We ran PBEsol+D3 on GaBNP (P-6m2) (+0.8% uniaxial strain along [11-20]) and found that its V/N is 14.8 Å³/atom.

When GaSbP2 (P-4m2) is calculated with DFT-PBE, the V/N is 25.6 Å³/atom.

We ran PBE+U on Bi2Fe4O9 (P21/c) and found that its V/N is 14.2 Å³/atom. As measured, Bi2Fe4O9 (Pbam) has a volume of 13.34 Å³/atom (diffraction).

We ran SevenNet-0 (machine-learned potential) on Cs2CuAsF6 (P4/mmm) and found that its V/N is 19.1 Å³/atom.

We ran DFT-PBEsol on LiCdCoF6 (P-31c) (spins ferromagnetic) and found that its V/N is 11.9 Å³/atom.

We ran PET-OMat-S (machine-learned potential) on Hf4ZrCN4 (R3m) (+1.2% uniaxial strain along [1-100]) and found that its V/N is 12.0 Å³/atom.

When GeTiO4 (F-43m) is calculated with DFT-PBEsol, the V/N is 23.0 Å³/atom.

We ran GFN1-xTB (tight binding) on Ti5C2N3 (R-3m) (-1% biaxial strain in the (0001) plane) and found that its V/N is 9.4 Å³/atom.